{"formula": "HgZnSSe", "sg": "R3m", "case": "(11-20) surface, 8.1 Å film", "xc": "HSE06@PBE", "ionization potential (IP) [eV]": 6.33}
{"formula": "AgBiAsI", "sg": "R3m", "case": "(11-20) surface, 12.5 Å film", "xc": "PBEsol", "remark": "doubtful: the cells may differ in a second way, such as a distortion that only some of them made, so their differences needn't come from the stated change", "calculated band gap [eV]": 0.81}
{"formula": "ordered Ge0.4Sn0.6", "sg": "C2/m", "xc": "LDA", "DOS within ~0.4 eV of EF [states/eV per atom]": 0.092}
{"formula": "GaAl2P2As", "sg": "Imm2", "case": "(010) surface, 7.8 Å film", "xc": "LDA", "ionization potential (IP) [eV]": 5.62}
{"formula": "MgZnO2", "sg": "P3m1", "case": "neutral Zn vacancy (site 1 of 3), 48-atom cell, from the pure elements", "xc": "r²SCAN", "energy of formation [eV]": 5.90}
{"formula": "TaScS6", "sg": "Pm", "xc": "LDA", "atomic volume [Å^3/atom]": 18.1}
{"formula": "HfNbS4", "sg": "P2/m", "xc": "PBE+D3(BJ)", "DOS within ~0.2 eV of EF [states/eV per atom]": 0.381}
{"formula": "Y4TaSbNb2O16", "sg": "C2", "xc": "PBE", "effective mass of electrons [mₑ]": 2.60}
{"formula": "FeMnNa4Cl8", "sg": "P2/m", "xc": "PBEsol", "formation energy per atom [eV/atom]": -1.43}
{"formula": "TaNbMo2P4", "sg": "Amm2", "case": "Hf substituting for Mo (site 1 of 2), 1 in 6", "xc": "PBE", "remark": "doubtful: it relaxed to a cell whose proportions differ from the given one's by over 8%", "DOS within ~0.4 eV of EF [states/eV per atom]": 0.362}
{"formula": "ordered AlP0.2As0.8(100) surface", "sg": "Imm2", "case": "8.0 Å slab", "xc": "r²SCAN", "calculated minimum direct band gap [eV]": 1.567}
{"formula": "Mo3WS4Te4", "sg": "Pm", "case": "In substituting for Mo (site 3 of 3), 1 out of 6", "xc": "rev-vdW-DF2", "remark": "doubtful", "total spin moment per cell [μ_B]": 0.083, "maximum atom-resolved spin moment [μ_B]": 0.023}
{"formula": "GeSn3Si2N8", "sg": "Pm", "xc": "PBEsol", "mean separation ⟨d⟩ between tin and its 4 closest neighbors [Å]": 2.010}
{"formula": "HfSiO4", "sg": "Cmmm", "case": "(010) surface, 9.8 Å film", "xc": "HSE06@PBE", "ionization potential (IP) [eV]": 8.02}
{"formula": "InAlPBi", "sg": "Pm", "case": "Te substituting for Bi (next to 1 Al and 3 In), 1 out of 8", "xc": "r²SCAN", "calculated energy separation between the highest filled and lowest empty states [eV]": 0.000}
{"formula": "orthorhombic palladium monogermanide", "xc": "PET-OMat-S (machine-learned potential)", "formation energy per atom [eV/atom]": -0.45}
{"formula": "Zn2MgCdSe4", "sg": "P-42m", "case": "neutral Zn monovacancy, periodic cell with 32 atoms", "xc": "PBE", "avg. 1NN radial relaxation around the defect (+ outward, − inward) [Å]": -0.051, "greatest distance moved by any host atom [Å]": 0.113}
{"formula": "ordered Ga0.5Al0.5N", "case": "(11-20)-cut slab, ~8 Å thick, outermost Ga replaced by Sc", "xc": "PBE", "avg. NN distance rNN [Å]": 1.894, "thickness excluding van der Waals radii [Å]": 6.756, "distance from a substituted site to the nearest host atom in the film [Å]": 2.026}
{"formula": "AlOCl (aluminum oxychloride)", "sg": "Pmmn", "xc": "PBE+D3(BJ)", "atomic volume [Å^3/atom]": 15.0, "measured": "volume = 16.71 Å³/atom (diffraction)"}
{"formula": "ordered GeS0.5Te0.5(010) surface", "sg": "Cm", "case": "4.0 Å slab", "xc": "revPBE", "ionization potential (IP) [eV]": 4.87}
{"formula": "SnGe2Sb2Te6", "sg": "Cm", "case": "Bi substituting for Ge (site 1 of 2), 1 out of 6", "xc": "rVV10", "ΔE_sub [eV]": 0.18}
{"formula": "Al7Te10", "sg": "R32", "case": "Zn substituting for Al (site 3 of 3), 1 out of 14", "xc": "MACE-MPA-0 (machine-learned potential)", "ΔE_sub [eV]": 0.20}
{"formula": "Ge3SSeTe", "sg": "P3m1", "xc": "WC", "calculated band gap [eV]": 0.00}
{"formula": "Rb2KTaO8", "sg": "I-42m", "case": "neutral Rb vacancy, 24-atom cell, from the pure elements", "xc": "AM05", "remark": "doubtful: it includes the strain energy of another functional's geometry", "energy of formation [eV]": 3.70}